DFT results

## Fe2Co2Ir3Pd (R3m, no. 160)
r²SCAN results
average volume per atom: 13.4 Å^3/atom

## bismuth orthosilicate (P-43m, no. 215), NM calculation
r²SCAN results
average volume per atom: 26.9 Å^3/atom
measured: Bi4Si3O12 (I-43d): volume 14.38 Å³/atom (diffraction)

## NaGeO(AsO4) (C2/c)
GGA-PBEsol results
average volume per atom: 11.2 Å^3/atom

## NaAcS2 (P6_3/mmc, no. 194)
HSEsol results
average volume per atom: 27.5 Å^3/atom

## FeVSiO4 (C2/c, no. 15)
r2SCAN+U results
average volume per atom: 10.0 Å^3/atom

## RbGaH2 (Pnma, no. 62)
r²SCAN results
average volume per atom: 20.0 Å^3/atom
measured: volume 19.94 Å³/atom (298 K, diffraction)

## NaV2O4 (P21/m)
r²SCAN results
average volume per atom: 11.8 Å^3/atom
measured: NaV2O4 (C2/c): volume 11.58 Å³/atom (293 K, diffraction)

## lanthanum nickel manganese oxide (P6_3/mmc, no. 194)
r2SCAN+rVV10 results
average volume per atom: 12.2 Å^3/atom

## Tl4MnS3 (P3m1)
r²SCAN results
average volume per atom: 29.5 Å^3/atom

## CrVTeBr3 (Pmc21)
r2SCAN+U+rVV10 results
average volume per atom: 25.9 Å^3/atom

## MoN2H2 (I-42d)
r²SCAN results
average volume per atom: 10.5 Å^3/atom

## Ag4ZrS4 (I-42m)
HSEsol results
average volume per atom: 22.5 Å^3/atom

## NaInS2 (P2/m, no. 10)
r2SCAN+rVV10 results
average volume per atom: 20.5 Å^3/atom
measured: NaInS2 (R-3m): volume 20.76 Å³/atom (diffraction)

## thallium monofluoride (Cmcm, no. 63)
GGA-PBE results
average volume per atom: 24.4 Å^3/atom
measured: TlF (Pma2): volume 20.52 Å³/atom (diffraction)

## Cs2KCrCl6 (Fm-3m, no. 225)
r2SCAN+U+rVV10 results
average volume per atom: 29.5 Å^3/atom

## La2HgO4 (C2/m)
r²SCAN results
average volume per atom: 17.7 Å^3/atom

## TiVCP (P-3m1, no. 164)
r²SCAN results
average volume per atom: 11.8 Å^3/atom

## double perovskite Cs2AgGaBr6
r2SCAN+rVV10 results
average volume per atom: 30.9 Å^3/atom

## CrAs2O7 (P21/c)
r2SCAN+U results
average volume per atom: 15.4 Å^3/atom

## CsPbCo2O6 (P312, no. 149)
r2SCAN+rVV10 results
average volume per atom: 16.4 Å^3/atom

## Rb5Lu(O2)4 (I222)
r²SCAN results
average volume per atom: 21.8 Å^3/atom

## vanadium(III) borate (C2/c, no. 15)
GGA-PBE results
average volume per atom: 8.9 Å^3/atom
measured: VBO3 (R-3c): volume 8.64 Å³/atom (diffraction)

## GdBeGe (P-6m2)
r²SCAN results
average volume per atom: 18.5 Å^3/atom

## Bi4GeTe7 (P-3m1, no. 164)
vdW-DF-cx results
average volume per atom: 32.5 Å^3/atom

## MoCo2Be20 (Fd-3m, no. 227)
r²SCAN results
average volume per atom: 8.7 Å^3/atom

## LiNdO2 (P21/c)
r²SCAN results
average volume per atom: 12.4 Å^3/atom

## Tl2PbO2 (Pnma, no. 62)
r2SCAN+rVV10 results
average volume per atom: 22.1 Å^3/atom

## Cd5(BO3)3F (Cm)
r2SCANh results
average volume per atom: 11.9 Å^3/atom
measured: volume 12.13 Å³/atom (293 K, diffraction)

## Fr2MgSnTe4 (C2/c)
r2SCAN+rVV10 results
average volume per atom: 43.6 Å^3/atom

## RbPaSe3 (R-3m)
GGA-PBEsol results
average volume per atom: 34.3 Å^3/atom

## Ag2LaLuS4 (P-1, no. 2)
r²SCAN results
average volume per atom: 23.6 Å^3/atom

## MnICl (C2/m, no. 12)
r2SCAN+U results
average volume per atom: 30.2 Å^3/atom